{"formula": "Si(OEt)4 adsorbed on fluorinated monoclinic ZrO2(-111), with 18.0 F per nm²", "case": "coverage 0.75 × 10¹⁴ cm⁻², molecular state", "xc": "r²SCAN+rVV10", "remark": "the surface is metastable, as it has a lower form; a bond of the surface opens", "shortest O(adsorbate)-Zr(surface) bond length [angstrom]": 2.29, "largest change in carbon-oxygen bond length on adsorption [angstrom]": 0.045, "largest change in silicon-oxygen bond length on adsorption [angstrom]": 0.039, "largest C-C bond length change, adsorbed minus free molecule [angstrom]": -0.010}
{"formula": "Heusler Ni2NbGa", "sg": "Fm-3m", "lab value": "a = 5.956 Å (experimental value quoted from Waki et al.)", "xc": "r²SCAN", "remark": "the lattice has imaginary phonons at 295 K in one or more functionals", "cell parameter a [angstrom]": 5.934}
{"formula": "adsorbed MoF on the Mo–Si-terminated t-MoSi2(110) surface (t = tetragonal)", "xc": "rev-vdW-DF2", "net Bader charge of the adsorbate [e]": -0.06, "Δφ on adsorption at 1.25 nm² per adsorbate [eV]": 0.58, "largest harmonic frequency of the adsorbed species [cm^-1]": 608}
{"formula": "bare W(110) surface", "case": "reaction Mo(NtBu)2(NMe2)2 → Mo(NtBu)2(NMe2)* + NMe2* (Mo(NtBu)2(NMe2)2 = bis(tert-butylimido)bis(dimethylamido)molybdenum) at a full inhibitor layer of acetic acid (bound by AcOH → C2H3O2* + ½ H2; 7.4 per nm²), A = 1.48 nm², P = 10 Pa", "xc": "transition-state theory on rev-vdW-DF2//r²SCAN+rVV10", "remark": "not checked against measurements; from a constrained structure, not a true saddle; the inhibitors move aside, over an unknown barrier; with estimated vibrations", "Arrhenius activation energy at 250 °C, relative to the adsorbed state [eV]": 7.44, "log k (base 10, k in s⁻¹) for the surface reaction from the adsorbed state at 250 °C": -62.4, "log10 of the reactive sticking coefficient at 250 °C": -77.7}